DFT-r2SCAN run on double perovskite Ca2ScTaO6 finished: energy of formation = -3.50 eV/atom
r2SCAN+rVV10, at 300 K with vibrations run on tellurium-I finished: volume at 300 K with vibrations by r2SCAN = 34.87 Å³ per atom; vs experiment: volume = 33.77 Å³/atom (diffraction)
derived from AMSET without the carriers' screening of phonons (r2SCAN's bands fitted to HSE06's, with spin-orbit coupling), and from the phonons' Boltzmann equation (r2SCAN) run on Cu2ZnSiS4 (Pmn21) finished: peak figure of merit with holes at 600 K for the lattice scaled from 300 K = 0.121
Boltzmann equation in the hybrid HSE06+D3 run on rhombohedral bismuth neptunium oxide (Bi6NpO12) (R-3, #148), temperature: 300 (remark: without scattering by spins) finished: mean lattice thermal conductivity at 300 K by the Boltzmann equation in HSE06 = 2.25 W/(m K), lattice thermal conductivity in its worst direction at 300 K by the Boltzmann equation in HSE06 = 1.98 W/(m K), ratio of the best direction's lattice thermal conductivity to the worst's at 300 K by the Boltzmann equation in HSE06 = 1.41